Calculated properties

Task: estimate the HSEsol result for Ca$_{6}$N$_{2}$Te$_{3}$ (R$\bar{3}$c, rhombohedral).
Answer: volume per atom 24.2 Å³ per atom

Task: estimate the a hybrid's calculation of manganese's light (HSE06 ΔSCF on r2SCAN+U's structure, scaled to measurement) result for TlCdF3 (P4/nmm).
Answer: E$_{em}$(Mn²⁺) 2.19 eV

Task: estimate the r2SCAN result for the (010) facet of Ti$_{2}$GaGe$_{2}$Sb (Cmcm, orthorhombic).
Answer: electron work function 4.58 eV

Q: What does MS2 give for Y2Pt5Ga4 (P-3m1)?
A: The volume per atom is 18.2 Å³ per atom.

Q: What does r2SCAN give for BeO (Pm-3n)?
A: The enthalpy of formation is -2.86 eV/atom.
Experiment gives BeO (hexagonal, P63mc) a formation enthalpy of -610.9 kJ/mol (293 K).

Task: estimate the r2SCAN result for the (210) facet of Al$_{4}$GeP$_{3}$ (P$\bar{4}$3m, cubic).
Answer: surface energy σ 0.83 J/m2

Task: estimate the r2SCAN result for SnTa$_{4}$O$_{11}$ (P6$_{3}$22, hexagonal).
Answer: volume per atom 13.1 Å³ per atom

Task: estimate the r2SCAN+rVV10 result for CsKMg2F6 (Cmcm).
Answer: shear elastic modulus 33 GPa and Young's modulus 84 GPa

Q: What does r2SCAN give for the (001) facet of TaWGaB$_{2}$ (Pmmn, orthorhombic) (remark: on (001), with the saddle 0.07 eV below the gas)?
A: The activation barrier E$_{a}$ for dissociative adsorption of H$_{2}$O(g) calculated with the r2SCAN functional is 0.00 eV.

Q: What does r2SCAN+rVV10 give for Ti2Te3S (P-3m1)?
A: The enthalpy of formation is -1.00 eV/atom.

Q: What does r2SCAN+rVV10 give for the (103) facet of LiNb$_{2}$S$_{4}$ (C2/m, monoclinic)?
A: The surface energy σ is 0.43 J/m2.

Q: What does HSE06 give for PdSi$_{23}$O$_{48}$ (C2, monoclinic)?
A: The calculated electronic band gap is 1.95 eV.